| formula | space group | system | measured | method | remark | result |
|---|---|---|---|---|---|---|
| La2GaAl2As | Imm2 | - | - | PBEsol | - | computed band gap E_g 0.00 eV |
| D03 Fe3Ga (110) surface | - | 6.0 Å film | - | PBEsol | - | electron work function 4.81 eV |
| ordered Ga0.8Al0.2P | I-4m2 | - | - | PBE | - | ΔH_f -0.47 eV per atom |
| Sn3GeO8 | Cmmm | neutral O vacancy (site 3 of 3), 24-atom cell, from the pure elements | - | LDA | doubtful: it includes the strain energy of another functional's geometry | formation energy 3.97 eV |
| PbPTe3 | R-3 | 2D form, 1 layer | - | HSE06@PBE | - | ionization potential 5.38 eV |
| MnP-type nickel monosilicide | - | - | volume 12.10 Å³/atom (diffraction) | PBE | - | volume 12.2 Å^3/atom |
| TiSiC2 | P63mc | neutral missing carbon atom (next to 3 Si and 1 Ti), 32-atom cell | - | LDA | doubtful: the moment doesn't fit the electron count, so bands are partly filled on this k-mesh | total magnetization of the cell 0.625 μ_B; largest local spin magnetic moment μ_spin 0.148 μ_B |
| TaAs (tantalum monoarsenide) | I41md | (100) slab, 5.2 Å film | - | PBE | - | ⟨d_NN⟩ 2.582 Å; slab thickness d between the centres of the outermost atoms 3.820 Å; shortest interatomic contact 2.460 Å |